formula  space group  case  functional  remark  result  observed
orthorhombic ZnTe  Pmmn, no. 59  -  PBEsol  without LO-TO splitting  maximum zone-center phonon frequency (no LO-TO splitting) 205 1/cm  ZnTe (zinc blende, F-43m): highest zone-centre phonon 177 cm⁻¹ (single crystal, 300 K, off-resonance Raman)
hexagonal CdTe  -  +2% biaxial strain in the (11-20) plane  r²SCAN  -  mean atomic volume 36 Å³ per atom  unstrained CdTe (F-43m): volume 34.01 Å³/atom (diffraction)
tetragonal Ga4Ni2Y  I4/mmm, no. 139  -  HISS  -  mean atomic volume 15 Å³ per atom  -
trigonal IrBaSiO6  P312, no. 149  -2% uniaxial strain along [11-20]  HSE06  -  mean atomic volume 14 Å³ per atom  -
orthorhombic Ge2N2O  Cmc21, no. 36  -  PET-OMat-S (machine-learned potential)  -  mean atomic volume 14 Å³ per atom  volume 13.68 Å³/atom (diffraction)
tetragonal Ti2Ba3Te6  I4/mmm, no. 139  -  MS-B86bl  -  net magnetic moment μ 0.2 μB/atom  -
tetragonal Pd3Co  P4/mmm, no. 123  -1% biaxial strain in the (001) plane  PBEsol  -  net magnetic moment μ 0.7 μB/atom  unstrained Pd3Co (phase not stated): saturation moment per atom 0.84 μB
Mg3Ge2CN6  C2/m  -  r²SCAN  -  computed band-gap energy 2.0 eV  -